First-principles data

Cs₂LiAuO₂ (Fmmm), temperature: 300 by Boltzmann equation in PET-MAD, on a structure that the potential relaxed and DFT didn't => mean lattice thermal conductivity at 300 K by the Boltzmann equation in a learned potential 0.97 W/(m K), lattice thermal conductivity in its best direction at 300 K by the Boltzmann equation in a learned potential 1.31 W/(m K), lattice thermal conductivity in its worst direction at 300 K by the Boltzmann equation in a learned potential 0.50 W/(m K), ratio of the best direction's lattice thermal conductivity to the worst's at 300 K by the Boltzmann equation in a learned potential 2.64, mean lattice thermal conductivity with one isotope of each element at 300 K by the Boltzmann equation in a learned potential 0.97 W/(m K), mean width of the phonons, as a share of their frequency, at 300 K by the Boltzmann equation in a learned potential 4.7 %
LiBH₄ (Cc) by r2SCAN+rVV10 => volume 8 Å³ per atom
2H-WS2 (P63/mmc) by r2SCAN+D4 => calculated excess of a free layer's least direct gap over its band gap 0.00 eV, depth of a free layer's highest filled level below the vacuum's 5.93 eV, step in the vacuum level across a free layer 0.00 eV, calculated excess of a free layer's band gap over the crystal's 0.78 eV, net moment of a free layer 0 μB per nm²
ScCl₂ (P-3m1) by r2SCAN+rVV10 => net moment 0.0 μB per atom
Li₃NbO₄ (C2/m), gap: G0W0 by the Bethe-Salpeter equation (on r2SCAN's bands) => binding energy of the lowest singlet exciton by the Bethe-Salpeter equation 1.974 eV, height of the first bright exciton above the lowest singlet 354 meV, separation of the lowest singlet from the first that isn't dark 0.000 meV, total oscillator strength of the first bright exciton 0.29 per nm³, best-polarised oscillator strength of the first bright exciton 0.9 per nm³, height of the lowest singlet exciton above the lowest triplet 392.7 meV
LaB₆ (Pm-3m) by r²SCAN => density 4.72 g/cm³, energy above competing phases -183 meV/atom, cohesive energy 6.50 eV/atom, states at Fermi level 0.11 per eV per atom [expt.: density = 4.72 g/cm³ (cubic, CsCl type), cohesive energy = 6.249 eV per atom (atomisation enthalpy at 298 K, laser-induced fluorescence)]
Th2O2SeS (P4mm), temperature: 300 by self-consistent phonons (a learned potential corrected by PBEsol, on DFT's structure as the potential relaxed it when warm) => lowest static frequency in the superlattice at 300 K by SCPH in a potential corrected to PBEsol 44 cm⁻¹, static frequency of the softest mode that doubles the cell at 300 K by SCPH in a potential corrected to PBEsol 44 cm⁻¹, static frequency of the lowest optical mode at Γ at 300 K by SCPH in a potential corrected to PBEsol 89 cm⁻¹, static frequency of the lowest optical mode at Γ, if it's polar, at 300 K by SCPH in a potential corrected to PBEsol 89 cm⁻¹, anharmonicity σ at 300 K by SCPH in a potential corrected to PBEsol 0.20, volume at 300 K by SCPH in a potential corrected to PBEsol 18.14 Å³ per atom
CuGaGe2P4 (I-4) by a calculation of effective masses (r2SCAN on HSE06's structure, without spin-orbit coupling) => mean hole mass 0.37 mₑ, density-of-states mass of the electrons 0.34 mₑ, electron mass in the lightest direction 0.21 mₑ, electron mass in the heaviest direction 0.22 mₑ, electrons' distance to the next band at their edge 0.52 eV, density-of-states mass of the holes 0.79 mₑ
LiPb (R-3m) by r2SCAN+rVV10 => net moment 0.0 μB per atom
HgCdTi₂O₆ (Pmn2₁) by r2SCAN with independent particles and HSE06's gap, at long wavelengths => long-wave birefringence by independent particles 0.005, long-wave refractive index by independent particles 2.44
HfTiO₄ (Cmm2) by r²SCAN => density 6.93 g/cm³, energy above competing phases 54 meV/atom, cohesive energy 7.24 eV/atom [expt.: HfTiO4 (Pbcn): density = 7.21 g/cm³]
CaPb₂As₂ (P-3m1) by HSE06 with spin-orbit coupling => band gap by HSE06 with spin-orbit coupling 0.00 eV, inversion energy by HSE06 (negative if inverted) -0.05 eV, topological band gap by HSE06 0.00 eV
FeSbS (P21/c) by r²SCAN => net moment 0.0 μB per atom
Ti₂NbO₂N₃ (Cmc2₁) by DD-r2SCANH with spin-orbit coupling => excess of the least direct gap over the band gap by DD-r2SCANH 0.13 eV
CsCuMg2Te3 (Ama2) by r2SCAN+rVV10 => static permittivity 11
Ba₂TiPoO₆ (R-3) by r²SCAN => net moment 0.0 μB per atom
MoOClF (Immm) by r2SCAN+rVV10, for the best-conducting or the mean polarisation => photon energy at which transitions between bands give an ε2 of 1 for the best-conducting or the mean polarisation 0.61 eV, energy of the lowest plasmon for the best-conducting or the mean polarisation 2.45 eV
BaCuTe2 (P4/nmm), wavelength: 633, thickness: 10 by r²SCAN => least plasma energy over polarisations 0.50 eV, reflectance at 633 nm 22 %, plasmonic quality −ε1/ε2 at 633 nm 0.00, lightness L* 54, redness a* 4, yellowness b* -12
NiCo₂TeO₆ (R-3) by r2SCAN+U => largest atomic moment 2.57 μB, magnetisation 0.00 T, lead of parallel spins over the best other order -5 meV per magnetic atom
PbMoO₄ (Pmn2₁) by r²SCAN => density 6.15 g/cm³, cohesive energy 5.21 eV/atom [expt.: PbMoO4 (tetragonal 4/m, I41/a): density = 6.95 g/cm³ (single crystal)]
Mg₂HgTe₃ (P3m1) by r2SCAN+rVV10 => net moment 0.0 μB per atom
Cs₂HfTe₃ (Cmcm) by r2SCAN+rVV10 => energy of formation -1.2 eV per atom
KPO3 (P21/c) by DD-r2SCANH => calculated band gap 10.2 eV
Co₃Cu₂Be₃Si (I4mm) by r²SCAN (remark: the magnetic order is undecided) => net moment 0.0 μB per atom
Cd2Ta2O6Se (Fd-3m) by r²SCAN => energy of formation -2.3 eV per atom
Ag2CuAuI4 (I-4) by the Wannier-Mott model (on r2SCAN's masses and permittivity) => radius of the exciton by the Wannier-Mott model 27.0 Å, binding energy of the exciton by the Wannier-Mott model 0.046 eV
L12 TiPd3 (Pm-3m) by r²SCAN => volume 15 Å³ per atom [expt.: volume = 13.94 Å³/atom (diffraction)]
Si₃P₂ (P3m1) by DD-r2SCANH => excess of the least direct gap over the band gap by DD-r2SCANH 1.35 eV
MgAuAl₂ (Cmcm) by GGA-PBEsol => density 6.40 g/cm³, states at Fermi level 0.32 per eV per atom
HfCu₂Si₂ (I4/mmm) by GGA-PBEsol => phonon-limited resistivity at 300 K along the best direction 22.17 μΩ cm, ratio of the highest to the lowest resistivity by direction 1.41, phonon-limited resistivity at 77 K by Ziman's formula 4.03 μΩ cm, rise of the phonon-limited resistivity with temperature at 300 K 0.37 % per K, Drude lifetime of the electrons at 300 K 16.8 fs, plasma energy in PBEsol 3.45 eV
LiMnAs (R-3m) by HSE => calculated band gap 1.1 eV
TiOsP (P-62m) by r2SCAN, for the best-conducting or the mean polarisation => energy of the lowest plasmon for the best-conducting or the mean polarisation 23.39 eV